First-principles data

Within PET-OMAD-S (machine-learned potential), ordered BaZr0.5Ti0.5O3 in P4/mmm (under uniaxial strain of +2% in the [001] direction, other dimensions fixed) is found to have an energy relative to the unstrained cell of 4.714 meV/atom and a uniaxial stress, positive in tension of 5.390 GPa.
Within DFT (PBEsol), NaSbTe2 in P3m1 is found to have a formation energy of -0.27 eV per atom.
Within DFT (PBE), Fe2NaO3 in P-3m1 ([1-100] axis strained uniaxially by +1.5%) (remark: not the ground state; doubtful) is found to have a density of states within about 0.2 eV of the Fermi level of 0.350 states/eV per atom and a spin polarisation near the Fermi level of -97.15 %.
A15 AlNb3 (+1% (110) biaxial strain, out-of-plane dimension fixed) was studied in PET-OMat-S (machine-learned potential), where its energy relative to the unstrained cell equals 3.172 meV/atom and its mean in-plane stress, positive in tension equals 2.784 GPa.
GeSi3 in P3m1 (+1.2% biaxial strain in the (0001) plane) was studied in PET-OMat-S (machine-learned potential) (remark: without LO-TO splitting), where its highest zone-center phonon frequency equals 470 cm⁻¹. As measured, Si0.75Ge0.25 (diamond-type random alloy, Fd-3m) has a highest zone-centre phonon of 502 cm⁻¹ (film, 300 K, Raman scattering).
Within optB88-vdW, ordered NiGe0.25Si0.75 in Pm (shear strain of +3.38% between the [001] and [100] directions) is found to have a density of states within about 0.2 eV of the Fermi level of 0.308 states/eV per atom, an energy relative to the unstrained cell of 5.383 meV/atom and a shear stress of 3.990 GPa.
SbTaH8 in Pmmm was studied in r2SCAN meta-GGA (remark: doubtful: it includes the strain energy of another functional's geometry), where its formation energy equals 0.34 eV per atom.
Within DFT (PBEsol), Cd5SeTe4 in Imm2 is found to have a mean electron effective mass of 0.05 electron masses.
Within PET-OMat-S (machine-learned potential), Ge2Ga2Te5 in P-3m1 (remark: without LO-TO splitting) is found to have a highest zone-center phonon frequency of 173 cm⁻¹.
Within rev-vdW-DF2, rutile SnO2 is found to have an energy relative to the C2/c structure of -336.2 meV/atom.
Within DFT (PBE), rock-salt CdS in Fm-3m is found to have a volume of 20.8 Å³ per atom. In experiments on CdS (F-43m), the volume is 24.81 Å³/atom (diffraction).
Within PET-OMat-S (machine-learned potential), TiPt2NiSi4 in Pm (+1% biaxial strain in the (010) plane) is found to have a volume of 14.8 Å³ per atom.
Within r2SCAN meta-GGA, chalcostibite-type CuSbSe2 ((001)-plane biaxial strain: +1.5%) is found to have a mean electron effective mass of 0.32 electron masses.
ordered Sc0.75In0.25N in R-3m (at 5 GPa) was studied in vdW-DF-cx, where its computed smallest direct gap equals 1.631 eV.
A nanosheet of FeSe (both in-plane lattice constants changed by +0.5%) was studied in DFT (PBEsol) (remark: doubtful), where its mean distance to the nearest neighbour equals 2.286 Å, its height between the outermost atoms equals 2.765 Å, its shortest distance from Fe to its first shell of neighbours equals 2.286 Å and its longest distance from Fe to its first shell of neighbours equals 2.576 Å.
ordered Nb0.5Ta0.5C in P4/mmm (using the HfTaC2 cell parameters) was studied in r2SCAN meta-GGA, where its computed band gap equals 0.00 eV.
Ag3V2Ti4O13 in C2/m was studied in PBE+U, where its formation energy equals -2.54 eV per atom.
RbMnSb in P4/nmm (+3% biaxial strain in the (001) plane, other dimensions held) was studied in DFT (PBEsol), where its largest spin moment on one atom equals 3.843 μB and its mean in-plane stress, positive in tension equals 1.575 GPa. In the lab, unstrained RbMnSb (P4/nmm) shows an ordered moment of 4.22 μB (for Mn, at 9.9 K, by neutron diffraction).
A sheet of HfPtS2Te2 (+1.5% uniaxial strain along a shortest lattice vector, other dimensions held) was studied in DFT (PBEsol), where its work function equals 4.68 eV.
Na3OCl in Pm-3m was studied in GW (G₀W₀@PBE), where its computed smallest direct gap equals 4.361 eV.
PbSnF4 in R-3m was studied in DFT (PBEsol), where its volume equals 16.6 Å³ per atom.
Within DFT-LDA, a nanosheet of HfSSe (uniaxial Δa/a0 = -0.8%, with a the shortest lattice vector) is found to have a computed smallest direct gap of 0.528 eV.
chalcopyrite AlAgSe2 in I-42d was studied in PBE+D4, where its volume equals 24.4 Å³ per atom. Experimentally, it has a volume of 23.83 Å³/atom (diffraction).
Within DFT (PBE), PdCu5 in C2/m (-0.8% biaxial strain in the (010) plane) is found to have a longest distance from Pd to its first shell of neighbours of 2.704 Å and a strain normal to the (010) plane of 0.811 %.
ordered Ge0.75Si0.25 in R3m was studied in B3LYP, where its computed band gap equals 1.43 eV.
TaNb3P4 in C2 was studied in DFT (PBEsol), where its lattice constant a equals 4.693 Å, its lattice constant b equals 11.28 Å, its lattice constant c equals 4.693 Å, its density equals 7.800 g/cm³, its mean distance to the nearest neighbour equals 2.515 Å and its β of the conventional cell equals 90.08 °.
ZnPb2S2Se in P3m1 was studied in DFT (PBEsol), where its density equals 7.519 g/cm³, its mean distance to the nearest neighbour equals 2.778 Å, its lattice constant a equals 3.996 Å, its lattice constant c equals 9.945 Å and its mean distance from the Zn site to its 6 nearest neighbours equals 2.656 Å.
CoVSi in Amm2 ((001)-plane biaxial strain: -1.5%) was studied in DFT (PBEsol), where its longest distance from Co to its first shell of neighbours equals 2.731 Å and its strain normal to the (001) plane equals 1.064 %.
RbO in F-43m was studied in rSCAN, where its density of states within about 0.2 eV of the Fermi level equals 4.841 states/eV per atom and its mean Fermi velocity equals 0.614 10⁵ m/s.
ordered Hf0.5Zr0.5MoC2 in C2/m ((001)-plane biaxial strain: -0.8%) was studied in DFT (PBEsol), where its density of states within about 0.2 eV of the Fermi level equals 0.331 states/eV per atom, its energy relative to the unstrained cell equals 2.868 meV/atom and its mean in-plane stress, positive in tension equals -4.680 GPa.
Within DFT-LDA, AlCo in Pm-3m (using the IrAl cell parameters) is found to have a density of states within about 0.2 eV of the Fermi level of 0.610 states/eV per atom, a mean Fermi velocity of 2.708 10⁵ m/s and a largest spin moment on one atom of 0.000 μB.
HfRhGe in P-62m (-3% biaxial strain in the (0001) plane) was studied in PET-OMat-S (machine-learned potential), where its energy relative to the unstrained cell equals 19.44 meV/atom and its mean in-plane stress, positive in tension equals -6.135 GPa.